Computed values

At the PBEsol level, intermetallic Sr5Mg (#155) shows a Drude plasma energy (mean over directions) of 1.533 eV, a Drude plasma energy (in the basal plane) of 1.315 eV, a Drude plasma energy (along c) of 1.895 eV, a resistivity times mean free path, ρλ (mean over directions) of 42.60 10⁻¹⁶ Ω m², a resistivity times mean free path, ρλ (in the basal plane) of 58.91 10⁻¹⁶ Ω m² and a resistivity times mean free path, ρλ (along c) of 27.42 10⁻¹⁶ Ω m². According to BEEF-vdW, ordered Sr1.5Ca0.5Li (#123) (at the lattice parameters of Sr3CaZn2) has a density of states within about 0.2 eV of the Fermi level of 1.081 states/eV per atom. At the HSE06 level, Rb4Li2BiSb (rubidium lithium bismuth antimonide) (#38) shows a mean distance from Sb to its 2 nearest neighbours of 2.683 Å. At the HSE06 level, GaAlTe3 (R32) shows a computed band gap of 0.0 eV. At the LDA level, CaMg2CdO4 (Cmmm) (-1.5% biaxial strain in the (001) plane) shows a computed band gap of 2.2 eV. According to HSE06+D3(BJ), CdI2-type titanium ditelluride (+4.5% [1-100]/[11-20] shear strain) has a computed band gap of 0.0 eV. When unstrained TiTe2 (P-3m1) is measured, the band gap is 0 eV (metallic, no gap). At the LDA level, intermetallic ScTiAg4Al2 (#123) shows a density of states within about 0.2 eV of the Fermi level of 0.349 states/eV per atom. According to r2SCAN, InGa2AsSb2 (#156) has a density of states within about 0.2 eV of the Fermi level of 0.054 states/eV per atom. According to rVV10, Bi2Sb2STe5 (R3m) (remark: doubtful: the gap is so narrow that the bands may be inverted) has a hole mass (harmonic mean over directions) of 0.153 m_e. At the r2SCAN level, Ag2HfSeTe2 (#36) (remark: without LO-TO splitting) shows a highest zone-center phonon frequency of 224 cm⁻¹. At the r2SCAN level, intermetallic MoPt (#123) shows an elastic constant C13 of 202.1 GPa, an elastic constant C33 of 479.4 GPa, an elastic constant C44 of 191.2 GPa, a Poisson's ratio (Hill average) of 0.281, a longitudinal speed of sound in a polycrystal of 5.595 km/s and a transverse speed of sound in a polycrystal of 3.089 km/s. According to HSE06, ordered Sn0.5Ge0.5S2 (#82) (+1.5% (100) biaxial strain) has a lattice constant c of 9.533 Å, a density of 3.185 g/cm³, a mean distance to the nearest neighbour of 2.255 Å, a shortest distance from S to its first shell of neighbours of 2.221 Å and a longest distance from S to its first shell of neighbours of 2.417 Å. At the LDA level, NiZrO3 (nickel zirconium oxide) (#148) shows a net magnetic moment of 0.4 μB per atom. At the revPBE0+SOC level, FrKBr2 (francium potassium bromide) (#166) shows a computed smallest direct gap of 5.837 eV. At the r2SCAN level, Rb4H2O2BrCl (#6) shows a mean distance from the Rb site to its first shell of neighbours of 3.037 Å. At the PET-MAD-S 1.6 (machine-learned potential) level, Ta5MoSi2 (tantalum molybdenum silicide) (#115) shows a bulk modulus of 182 GPa. According to r2SCAN, CuCNSe (#186) (at the lattice parameters of CuCNS) has a lowest optical phonon at the zone centre (negative if imaginary) of -29.78 cm⁻¹. At the PBEsol+SOC level, intermetallic MnAg2 (#129) (remark: not the ground state) shows a net magnetic moment of 1.1 μB per atom. According to EAM (force field), intermetallic Mo3CuAl2 (#10) (remark: without LO-TO splitting) has a highest zone-center phonon frequency of 275 cm⁻¹. According to r2SCAN, Ti3N (titanium nitride) (#182) has a formation energy of -1.1 eV per atom. At the BEEF-vdW level, Ni3C (R-3c) (+1% uniaxial strain along [11-20]) shows a density of states within about 0.2 eV of the Fermi level of 0.656 states/eV per atom, an energy relative to the unstrained cell of 0.433 meV/atom and a uniaxial stress, positive in tension of 1.405 GPa. At the r2SCAN+D3(BJ) level, Ti3S2Se2Te2 (P3m1) shows a density of states within about 0.2 eV of the Fermi level of 0.331 states/eV per atom. According to PBEsol, PbZn4Se3Te2 (R3m) (on the lattice of CdZn4Se3Te2) (remark: without LO-TO splitting) has a highest zone-center phonon frequency of 237 cm⁻¹. According to LDA, ordered VSi0.5Ge0.5 (#4) (remark: doubtful: it includes the strain energy of another functional's geometry) has a formation energy of -0.4 eV per atom. According to PET-OMat-S (machine-learned potential), Cd2Pb2SeTe3 (#156) has a formation energy of -0.4 eV per atom. At the HSE06 level, intermetallic Ti4NbCo (#123) shows a lowest optical phonon at the zone centre (negative if imaginary) of 104.0 cm⁻¹. According to HSE06, δ-hafnium nitride has a computed band gap of 0.0 eV. Measurements on HfN (Fm-3m) find a band gap of 0 eV (a metal, no gap). According to SG4, MgWPd6 (P4/mmm) has a computed band gap of 0.0 eV. At the PBEsol level, BaSr3Mg2As3P (#8) (remark: doubtful) shows a mean electron effective mass of 0.39 electron masses. According to PBEsol, Cs2AuCl (cesium gold chloride) (#123) has a formation energy of -1.1 eV per atom. According to GW (G₀W₀@r2SCAN), barium hexafluoropalladate (#225) has a computed band gap of 6.5 eV. According to LDA, cubic inverse perovskite Sr3GeO has a volume of 24 Å³ per atom. Measurements on Sr3GeO (Pnma) find a volume of 25.73 Å³/atom (diffraction).